First-principles data

According to PET-MAD-S 1.6 (machine-learned potential), PtSe2 (Pnnm) (remark: doubtful: it relaxed to a cell whose proportions differ from the given one's by over 8%) has a volume of 21 Å³ per atom. Experimentally, PtSe2 (P-3m1) has a volume of 20.18 Å³/atom (diffraction). According to DFT (PBEsol), BaTiP2 (R-3m) has a formation energy of -1.0 eV per atom. At the DFT-LDA level, Ga3AlSb4 (Pmm2) (remark: doubtful: it includes the strain energy of another functional's geometry) shows a formation energy of -0.1 eV per atom. At the rigid-ion Morse (force field) level, BaTiO3 (Amm2) (remark: doubtful) shows a volume of 13 Å³ per atom. Measurements on it find a volume of 12.85 Å³/atom (diffraction).